First-principles data

zinc-blende aluminum monophosphide [F-43m] / hybrid DFT (HSE06) / isotropic shear modulus 51.1 GPa / isotropic Young's modulus 129 GPa / isotropic Poisson's ratio 0.261 / elastic constant C11 137 GPa / elastic constant C12 66.7 GPa / elastic constant C13 66.7 GPa
Ba4B11O20F [Cmc2_1] / RPBE (remark: it relaxed far from the starting structure) / volume 13.2 Å³ per atom; vs expt.: volume = 12.04 Å³/atom (296 K, diffraction)
Ba4Ag3Ge20 [Pm-3n] / vdW-DF2 / lattice constant a 11.428 Å; vs expt.: a = 10.84 Å (diffraction)
cubic caesium silver bismuth bromide, geometry optimized at the r²SCAN+rVV10 level / G0W0 from PBE / calculated least direct gap 3.63 eV; vs expt.: Cs2AgBiBr6 (Fm-3m): smallest direct gap = 2.5 eV (film, optical absorption)